{"formula": "W6AlSiC4", "sg": "No. 187", "case": "+2% uniaxial strain parallel to [1-100]", "xc": "DFT (PBEsol)", "average volume per atom [Å³/atom]": 12.2}
{"formula": "TiCrN2", "sg": "No. 166", "xc": "PET-OMat-S (machine-learned potential)", "average volume per atom [Å³/atom]": 9.1}
{"formula": "ordered Sn0.25Si0.25Ge0.5", "sg": "No. 156", "case": "P3m1-type order, 33% pairs of dissimilar atoms", "xc": "DFT (PBE)", "average volume per atom [Å³/atom]": 25.8}
{"formula": "ZrSi5N8", "sg": "Pm", "case": "-1.6% biaxial strain in the (100) plane", "xc": "CHGNet 0.3.0 (machine-learned potential)", "average volume per atom [Å³/atom]": 11.6}
{"formula": "ScGe2SbTe5", "sg": "No. 156", "xc": "rVV10", "average volume per atom [Å³/atom]": 30.5}
{"formula": "SrTi2SnO6", "sg": "No. 123", "xc": "MACE-MPA-0+D3(BJ) (machine-learned potential)", "average volume per atom [Å³/atom]": 12.0}
{"formula": "LiInCo4Se8", "sg": "No. 216", "xc": "DFT (r2SCAN)", "average volume per atom [Å³/atom]": 19.5}
{"formula": "Al2S2Se", "sg": "No. 164", "xc": "DFT-LDA", "average volume per atom [Å³/atom]": 21.4}
{"formula": "ordered In0.5Ga0.5P0.5As0.5", "sg": "No. 156", "xc": "DFT (PBE)", "average volume per atom [Å³/atom]": 25.1}
{"formula": "rutile titanium(IV) oxide", "sg": "No. 136", "case": "-3% (100) biaxial strain", "xc": "rigid-ion Morse (force field)", "average volume per atom [Å³/atom]": 10.1, "lab value": "unstrained TiO2 (P42/mnm): volume = 10.39 Å³/atom (300 K, diffraction)"}
{"formula": "wurtzite zinc telluride", "xc": "revPBE+D3(BJ)", "average volume per atom [Å³/atom]": 27.9, "lab value": "volume = 27.59 Å³/atom (diffraction)"}
{"formula": "calcium disilicide (CaSi2)", "sg": "No. 213", "xc": "PET-OMat-S (machine-learned potential)", "average volume per atom [Å³/atom]": 21.6, "lab value": "CaSi2 (P-3m1): volume = 22.25 Å³/atom (diffraction)"}
{"formula": "TaNbC2", "sg": "P-6m2", "case": "+0.75% biaxial strain in the (0001) plane", "xc": "PET-MAD-S 1.6 (machine-learned potential)", "average volume per atom [Å³/atom]": 11.8}
{"formula": "CaZn2Cu3", "sg": "No. 65", "case": "-3% uniaxial strain parallel to [100]", "xc": "SevenNet-0 (machine-learned potential)", "average volume per atom [Å³/atom]": 16.0}
{"formula": "ZrV3C4", "sg": "No. 166", "xc": "PET-MAD-S 1.6 (machine-learned potential)", "average volume per atom [Å³/atom]": 10.0}
{"formula": "CsCdAs3O6", "sg": "No. 146", "xc": "DFT (PBEsol)", "average volume per atom [Å³/atom]": 19.9}
{"formula": "ScIn2GaO6", "sg": "No. 146", "case": "-2.4% (0001) biaxial strain", "xc": "r²SCAN+D3(BJ)", "average volume per atom [Å³/atom]": 11.3}
{"formula": "perovskite Ti3AlN", "case": "-3% uniaxial strain parallel to [110]", "xc": "MACE-MPA-0+D3(BJ) (machine-learned potential)", "average volume per atom [Å³/atom]": 13.4}
{"formula": "CoNi4Si10", "sg": "No. 139", "case": "+1% (001) biaxial strain", "xc": "PET-OMat-S (machine-learned potential)", "average volume per atom [Å³/atom]": 13.2}
{"formula": "InAlAsSb", "sg": "R3m", "xc": "PET-OMAD-S (machine-learned potential)", "average volume per atom [Å³/atom]": 28.6}
{"formula": "ordered Cd0.8Zn0.2Te", "sg": "No. 44", "case": "-1% (001) biaxial strain", "xc": "bond-order (force field)", "average volume per atom [Å³/atom]": 32.3}
{"formula": "ordered Mg0.5Zn0.5Se0.25Te0.75", "sg": "No. 42", "xc": "DFT (r2SCAN)", "average volume per atom [Å³/atom]": 29.3}
{"formula": "ordered Rb0.75Na0.25MgF3", "sg": "No. 229", "case": "+0.75% (111) biaxial strain", "xc": "PET-OMat-S (machine-learned potential)", "average volume per atom [Å³/atom]": 13.8}
{"formula": "HgMnS2", "sg": "No. 8", "case": "-2.4% (001) biaxial strain", "xc": "MACE-MPA-0 (machine-learned potential)", "average volume per atom [Å³/atom]": 24.0}
{"formula": "CuAu-ordered In0.5Ga0.5Sb", "sg": "No. 115", "xc": "DFT (PBE)", "average volume per atom [Å³/atom]": 33.2}
{"formula": "CaSn3Se2S2", "sg": "No. 123", "case": "+1% (001) biaxial strain", "xc": "DFT (PBEsol)", "average volume per atom [Å³/atom]": 25.3}
{"formula": "In5AlP6", "sg": "No. 8", "case": "+1.5% uniaxial strain parallel to [001]", "xc": "SevenNet-0 (machine-learned potential)", "average volume per atom [Å³/atom]": 25.5}
{"formula": "AsF4I", "sg": "No. 129", "xc": "DFT-LDA", "remark": "doubtful: it relaxed to a cell whose proportions differ from the given one's by over 8%", "average volume per atom [Å³/atom]": 17.6}
{"formula": "GeZrO3", "sg": "No. 38", "xc": "CHGNet 0.3.0 (machine-learned potential)", "average volume per atom [Å³/atom]": 14.8}
{"formula": "nitratine (nitrate of soda)", "sg": "No. 167", "xc": "DFT-LDA", "average volume per atom [Å³/atom]": 11.2, "lab value": "volume = 12.28 Å³/atom (diffraction)"}
{"formula": "Cs2MnGe3O9", "sg": "P63/m", "xc": "PBE+U", "average volume per atom [Å³/atom]": 15.7}
{"formula": "Sr2ScNbO6", "sg": "I4/m", "xc": "MACE-MPA-0+D3(BJ) (machine-learned potential)", "average volume per atom [Å³/atom]": 13.3}